Li4GeS4 [Pnma, #62] by r²SCAN+D3 => unit-cell edge length a 13.940 Å, lattice parameter b 7.672 Å, unit-cell edge length c 6.099 Å [lab value: a = 14.034, b = 7.755, c = 6.15 Å (diffraction, on the paper's own axes)]